Q: What does PBE+D3(BJ) give for a 2D form of BiSbSe2Te [P2/m] (layer count 1)?
A: The average electron effective mass is 0.10 m₀.

Task: estimate the PBE result for the (11-20) surface of SnGeSeTe [R3m] (19.1 Å film).
Answer: computed band gap E_g 0.52 eV

Task: estimate the HSEsol result for the (110) surface plane of CsCl-type CsH (film 13.6 angstroms in thickness).
Answer: computed band gap E_g 2.72 eV
As measured, CsH (Fm-3m) has a band gap of 4.4 eV (at zero pressure).

Q: What does LDA give for a neutral vacancy on the As sublattice (next to 1 Al and 3 Ga) in Ga2AlAs3 (gallium aluminum arsenide) [Cm] (30-atom supercell, elemental reference states) (remark: doubtful: it includes the strain energy of another functional's geometry)?
A: The ΔE_f is 3.85 eV.

Q: What does PBEsol give for RuNiSi2 (ruthenium nickel silicide) [Pmn2_1] (remark: without LO-TO splitting)?
A: The highest phonon wavenumber at q = 0 (without LO–TO splitting) is 514 cm^-1.

Task: estimate the PET-MAD-S 1.6 (machine-learned potential) result for Cd3TeSe2 [Cm].
Answer: E_form -0.69 eV per atom

Q: What does PBEsol give for the (001) surface plane of FeB-type TiSi (film 9.9 angstroms in thickness)?
A: The electronic DOS in a window of about ±0.2 eV centered on the Fermi energy is 0.845 states/eV per atom.

Task: estimate the PBEsol result for Mg3ZnO4 [R-3m].
Answer: E_form -2.46 eV per atom

Task: estimate the PBE result for the (001) surface of In2MoO6 [P42/mnm] (9.6 Å film).
Answer: computed minimum direct band gap 1.435 eV

Task: estimate the PBEsol result for a neutral vacancy on the Sn sublattice in ZnSnPAs [P3m1] (simulation box of 36 atoms).
Answer: mean outward displacement of first-shell atoms from the defect site -0.294 Å and max. displacement of host atoms 0.404 Å

Q: What does PBE+D3(BJ) give for Hf2VS4Se2 [Cm]?
A: The magnetic moment is 0.12 Bohr magnetons per atom.

Q: What does PBEsol give for the (11-20) surface plane of Pb2SnSe3 (lead tin selenide) [P-3m1] (film 10.7 angstroms in thickness)?
A: The work function Φ is 4.29 eV.

Q: What does MACE-MPA-0 (machine-learned potential) give for an As-for-Se substitution in PbCdSeTe [R3m] (substitution level 1/7)?
A: The substitutional energy is 1.32 eV.

Q: What does r²SCAN+SOC give for the (11-20) surface plane of TaNbN (tantalum niobium nitride) [P3m1] (film 4.6 angstroms in thickness) (remark: doubtful: it includes the strain energy of another functional's geometry)?
A: The γ_surf is 2.76 J m⁻².

Task: estimate the LDA result for Hf3CN2 [P2/m].
Answer: electronic DOS in a window of about ±0.4 eV centered on the Fermi energy 0.255 states/eV per atom

Q: What does LAK give for CsSrBr2Cl [Pm]?
A: The E_form is -2.50 eV per atom.

Task: estimate the r²SCAN result for a 2D form of 3R-MoSe2 (4 layers thick) (remark: doubtful).
Answer: ionization potential (IP) 4.95 eV

Q: What does LDA give for the (110) surface of RuAl2 [I4/mmm] (17.8 Å film) (remark: doubtful: it includes the strain energy of another functional's geometry)?
A: The γ_surf is 2.17 J m⁻².

Task: estimate the PBE result for the (001) surface plane of BiS2 (bismuth sulfide) [C2/m] (film 13.2 angstroms in thickness).
Answer: mean NN distance 2.423 Å, distance between the top and bottom atomic planes of the slab 12.70 Å and minimum interatomic distance 2.084 Å

Task: estimate the r²SCAN result for a neutral vacancy on the B sublattice in a sheet of BN (simulation box of 32 atoms).
Answer: ionization potential (IP) 6.01 eV

Task: estimate the vdW-DF-cx result for the (010) surface of MgCdZn2O4 [Amm2] (11.8 Å film) (remark: doubtful: it includes the strain energy of another functional's geometry).
Answer: γ_surf 2.65 J m⁻²

Task: estimate the MACE-MPA-0 (machine-learned potential) result for NbWCr2N2 [P4/nmm].
Answer: lowest optical-branch frequency at the BZ center (negative for an imaginary mode) 40.53 cm^-1

Task: estimate the LDA+U result for Sr2CoMnO5 (strontium cobalt manganese oxide) [P4/mmm] (remark: doubtful).
Answer: electronic DOS in a window of about ±0.4 eV centered on the Fermi energy 0.360 states/eV per atom and spin polarization near E_F -56.84 %

Task: estimate the PET-OMat-S (machine-learned potential) result for a neutral Sb vacancy (site 5 of 5) in Ga4AlSb5 [Cm] (30-atom cell, from the pure elements).
Answer: ΔE_f 3.03 eV

Q: What does PBE give for a thin film exposing the (11-20) face of AlBN2 (thickness ≈ 8 Å, indexed as {110} in the underlying cubic cell, Sc substituted for the outermost Al)?
A: The ionization potential (IP) is 3.16 eV.

Task: estimate the PBEsol result for the (11-20) surface plane of H2Cd2O2BrCl [P3m1] (film 3.7 angstroms in thickness).
Answer: ionization potential (IP) 7.39 eV

Q: What does MACE-MPA-0+D3(BJ) (machine-learned potential) give for a neutral B interstitial in gray As [R-3m] (32-atom cell, from the pure elements) (remark: doubtful: it relaxed to a cell whose proportions differ from the given one's by over 8%)?
A: The ΔE_f is 2.13 eV.

Task: estimate the PBE result for a neutral vacancy on the O sublattice (site 1 of 2) in BaSnO3 (barium tin oxide) [Cmmm] (referenced to the elemental phases, 30 atoms per supercell, biaxial ε_∥ = -1.2% in (110)).
Answer: ΔE_f 3.70 eV

Q: What does PBE give for the (010) surface plane of α-HGaO2 [Pnma] (film 7.4 angstroms in thickness)?
A: The computed minimum direct band gap is 2.604 eV.
Experimentally, HGaO2 (Pnma) has a band gap of 5.27 eV (film).

Task: estimate the PBE+D3(BJ) result for a S-for-Se substitution (site 2 of 4) in 4H-NbSe2 (substitution level 1/24).
Answer: unit cell dimension a 3.421 Å, c 24.47 Å, average distance from the dopant site to its 3 nearest neighbors 2.467 Å and ΔV_atom/V_atom -0.371 %

Q: What does r²SCAN give for NiCo2Si6 [P-3m1]?
A: The unit cell dimension a is 3.759 Å, the c is 9.260 Å, the mass density is 5.057 g/cm^3, the mean NN distance is 2.284 Å and the minimum interatomic distance is 2.264 Å.

Q: What does PBEsol give for hieratite (K2SiF6)?
A: The computed band gap E_g is 7.46 eV.
In the lab, it shows an optical gap of 9.6 eV (powder, 7.3 K, exciton peak in synchrotron VUV luminescence excitation spectrum).